Simulation summary

With rVV10, we obtain for Y2VAu3 in R-3m an electronic DOS in a window of about ±0.2 eV centered on the Fermi energy of 1.231 states/eV per atom, a spin polarization near the Fermi level of 19.18 % and a largest local magnetic moment (spin contribution) of 2.204 μ_B.

Calculations on HfPt2Ga in P6_3/mmc ((11-20) plane strained biaxially by +0.75%) with r2SCAN meta-GGA yield a strain perpendicular to the (11-20) plane of -0.731 %.

Calculations on TiTa4 in R-3m ((0001) plane strained biaxially by -3.6%) with DFT (PBEsol) yield a calculated band gap of 0.0 eV.

Calculations on FeGa2 in Pmmm with r2SCAN meta-GGA yield a bulk modulus B_0 of 108 GPa.

Calculations on BeZn3Te4 in P3m1 with DFT (PBEsol) yield a volume per atom of 26 Å^3/atom.

With PET-OMAD-S (machine-learned potential), we obtain for Cd5PbSe6 in C2/m a Voigt–Reuss–Hill shear modulus of 28.39 GPa, an isotropic Young's modulus in the Voigt–Reuss–Hill (VRH) scheme of 73.87 GPa, a maximum zone-centre vibrational frequency of the computational cell of 162.4 cm-1, a formation energy referenced to the Fm-3m phases of PbSe and CdSe of 0.809 meV atom⁻¹, a VRH Poisson's ratio of 0.301 and a polycrystalline longitudinal sound velocity of 3.673 km s⁻¹.

With r2SCAN meta-GGA, we obtain for PNO in P3_2 a theoretical density of 3.036 g/cm³, a mean nearest-neighbour (NN) spacing of 1.563 angstrom, a unit cell dimension a of 4.705 angstrom, a lattice parameter c of 5.219 angstrom and a smallest separation between any phosphorus atom and another atom of 1.555 angstrom.

With PBEsol+SOC, we obtain for SrHfPdAs2 in I-4m2 an electronic DOS in a window of about ±0.2 eV centered on the Fermi energy of 0.103 states/eV per atom.

With r2SCAN meta-GGA, we obtain for LaNiGe in P4/nmm (cell parameters taken from LaRuGe) a ρ_0 × λ (∥ c) of 41.48 10⁻¹⁶ Ω m².

Calculations on Na2MgZrSe4 in P2/m with MACE-MPA-0 (machine-learned potential) (remark: without LO-TO splitting) yield a maximum zone-center phonon frequency (no LO-TO splitting) of 254 cm-1.

With DFT (PBEsol), we obtain for CaPbS2 in C2/m a bulk modulus B_0 of 60 GPa.

With TPSS, we obtain for VRuFe4 in F-43m (remark: doubtful) an electronic DOS in a window of about ±0.2 eV centered on the Fermi energy of 1.308 states/eV per atom, a spin polarization near the Fermi level of -21.60 % and a largest local magnetic moment (spin contribution) of 2.006 μ_B.

With r2SCAN meta-GGA, we obtain for KInSTe in Cc an enthalpy of formation of -1.0 eV per atom.

Calculations on Co2PdPtNi8 in C2/m with r²SCAN+rVV10 yield an electronic DOS in a window of about ±0.4 eV centered on the Fermi energy of 1.013 states/eV per atom, a spin polarization near the Fermi level of -73.59 % and a largest local magnetic moment (spin contribution) of 2.057 μ_B.

With WC, we obtain for WRuNi2 in I4/mmm an electronic DOS in a window of about ±0.2 eV centered on the Fermi energy of 1.104 states/eV per atom and a mean magnitude of the group velocity on the Fermi surface of 2.441 10⁵ m/s.

With MACE-MPA-0 (machine-learned potential), we obtain for CdPbGeO4 in Pmc2_1 ((100) plane strained biaxially by +0.8%) a min. optical phonon freq. at Γ (imag. as negative) of 26.78 cm-1.

Calculations on MgZn4SeTe4 in Imm2 with HSE06 hybrid DFT yield a calculated lowest direct bandgap of 2.258 eV.

With r2SCAN meta-GGA, we obtain for GaAlS3 in Cc (+1.5% uniaxial strain along [001], other dimensions held) a total energy per atom referenced to zero strain of 1.517 meV atom⁻¹ and a σ_uniaxial (tensile > 0) of 1.480 GPa.

Calculations on Mg2Mn3O8 in P6_3mc with r2SCAN meta-GGA (remark: doubtful: the cells may differ in a second way, such as a distortion that only some of them made, so their differences needn't come from the stated change) yield an enthalpy of formation of -2.3 eV per atom.

Calculations on Co2AlGe2 in P-3m1 with HSE06 hybrid DFT yield an elastic stiffness c33 of 405.0 GPa, an elastic stiffness c44 of 57.06 GPa, a VRH Poisson's ratio of 0.297, a polycrystalline longitudinal sound velocity of 5.851 km s⁻¹, a polycrystalline shear wave velocity of 3.142 km s⁻¹ and an elastic-constant Debye temperature T_D of 444.1 K.

Calculations on CaO in P6_3/mmc ((0001) plane strained biaxially by +1.5%) with DFT (PBEsol) yield a volume per atom of 14 Å^3/atom. When unstrained CaO (Fm-3m) is measured, the volume is 13.91 Å³/atom (diffraction).

With vdW-DF2, we obtain for CdTa2O6 in C2/m (remark: doubtful) a conduction-band effective mass of 0.74 m0.

Calculations on Ag8SF6 in R-3 ((10-10) plane strained biaxially by +1.5%) with DFT-LDA yield a calculated band gap of 0.0 eV.

With HSE06 hybrid DFT, we obtain for Mg3CuNi2In3 in P-62m a volume per atom of 17 Å^3/atom.

Calculations on CsKPdI4 in Pmmm with DFT (PBEsol) (remark: doubtful) yield a one-third of the trace of the high-frequency dielectric tensor of 3.609 and a zero-frequency electronic refractive index (directional average) of 1.900.

Calculations on Ti3Ru in Immm with DFT (PBEsol) (remark: without LO-TO splitting) yield a maximum zone-center phonon frequency (no LO-TO splitting) of 289 cm-1.

With SCAN+rVV10, we obtain for Al4PAsSb2 in P-4m2 a conduction-band effective mass of 0.21 m0.

Calculations on NiInCu2 in I-4m2 with r2SCAN meta-GGA yield a resistivity ρ at 300 K of 6 μΩ-cm.

Calculations on Al3NP2 in P-4m2 (-1.5% uniaxial strain along [001]) with r2SCAN meta-GGA yield an average Poisson strain of 0.488 %.

With rev-vdW-DF2, we obtain for Au5Sn in R32 (at 15 GPa) a volume per atom of 17 Å^3/atom. In experiments on Au5Sn (R32) at ambient pressure, the volume is 17.88 Å³/atom (diffraction).

With TASK, we obtain for Pb2HgS3 in Cmcm a harmonic mean of the directional hole effective masses of 0.472 m0.

With PET-MAD-S 1.6 (machine-learned potential), we obtain for Ga4Al2As5Sb in P3m1 a min. optical phonon freq. at Γ (imag. as negative) of 36.23 cm-1, an average κ_L at 300 K of 24.13 W m⁻¹ K⁻¹, a lattice thermal conductivity κ_⊥ (normal to c) at 300 K of 27.89 W m⁻¹ K⁻¹, a lattice thermal conductivity parallel to c (300 K) of 16.60 W m⁻¹ K⁻¹ and a Tr(κ_L)/3 at 300 K with zero isotopic mass variance of 24.58 W m⁻¹ K⁻¹.